Simulation summary

compound  space group  case  method  remark  result  measured
B1 PbTe  -  -  PBE  without LO-TO splitting  ω_max(Γ) 31 cm^-1  highest zone-centre phonon = 25.81 cm⁻¹ (rocksalt, single crystal, 100 K, inelastic neutron scattering)
BCHf2  R-3m, rhombohedral  -  r²SCAN  -  theoretical band-gap energy 0.00 eV  -
C3Ti2Zr  I4/mmm, tetragonal  -  optB88-vdW  -  enthalpy of formation -0.98 eV/atom  -
Ba2ClCuO2  R-3m, rhombohedral  +1.5% uniaxial strain along [0001]  PBEsol  without LO-TO splitting  ω_max(Γ) 641 cm^-1  -
CrB-type BNi  -  -  PBEsol  without LO-TO splitting  ω_max(Γ) 789 cm^-1  -
YPd2Si2  I4/mmm  -  PBEsol  -  electrical resistivity at 300 K 15.0 μΩ cm  -
periclase (MgO)  -  -1.5% biaxial strain in the (001) plane  PBEsol on HSE06 bands with spin–orbit coupling  -  electron mobility (directional average, 300 K) 288.9 cm² V⁻¹ s⁻¹; mean μ_e in the strained plane at 300 K 291.1 cm² V⁻¹ s⁻¹; out-of-plane component of the electron mobility μ_n under in-plane strain (300 K) 284.4 cm² V⁻¹ s⁻¹  unstrained MgO (Fm-3m): electron mobility = 10 cm²/(V s)
C3TaTi2  P-3m1, trigonal  -  PBEsol  -  electrical resistivity at 300 K 15.4 μΩ cm  -